According to HSE06, orthorhombic LaGaO3 [Pnma] has a calculated least direct gap of 5.51 eV and a calculated band gap with spin-orbit coupling of 5.42 eV. Experimentally, it has a band gap of 4.4 eV (orthorhombic perovskite) and a band gap of 4.4 eV.